When AgCdSeF in P4/nmm is calculated with DFT (LDA), the electronic DOS in a window of about ±0.2 eV centered on the Fermi energy is 0.137 states/eV per atom.
We ran MACE-MPA-0+D3(BJ) (machine-learned potential) on InGa$_{7}$Se$_{6}$S$_{2}$ in P3m1 and found that its lowest zone-center optical phonon frequency (negative if imaginary) is 11.23 cm^-1.
When manganese rhodium bismuth antimonide (Mn$_{2}$Rh$_{2}$BiSb) in P$\bar{4}$m2 is calculated with r2SCAN+rVV10, the net spin moment is 1.25 μB/atom.
We ran SevenNet-l3i5 (machine-learned potential) on Mg2TiO4 in Imma (remark: without LO-TO splitting) and found that its maximum zone-center phonon frequency (no LO-TO splitting) is 776 cm^-1. When Mg2TiO4 (alloy, Fd-3m) is measured, the highest zone-centre phonon is 728 cm⁻¹ (Raman spectroscopy).
We ran DFT (r2SCAN) on K$_{3}$HCl$_{2}$ in P$\bar{3}$m1 (uniaxial ε_[11$\bar{2}$0] = +1.5%, ε$_{⊥}$ = 0) and found that its lowest zone-center optical phonon frequency (negative if imaginary) is 65.73 cm^-1, its average high-frequency dielectric constant is 2.331 and its n$_{∞}$ (orientational average) is 1.527.
When Be$_{2}$Zn$_{3}$CdSe$_{2}$Te$_{4}$ in C2 (uniaxial ε_[100] = +2%, ε$_{⊥}$ = 0) is calculated with hybrid DFT (HSE06), the lowest zone-center optical phonon frequency (negative if imaginary) is 48.97 cm^-1.
When V2CO in P4/mmm is calculated with PBEsol+DMFT (remark: not the ground state), the largest local d moment surviving at long times in the paramagnet is 1.779 μ_B and the largest instantaneous d-shell moment m$_{inst}$ is 2.298 μ_B.
When vanadium molybdenum nitride (V$_{2}$MoN$_{3}$) in R32 is calculated with OFR2, the formation energy from the elements is -1.18 eV/atom.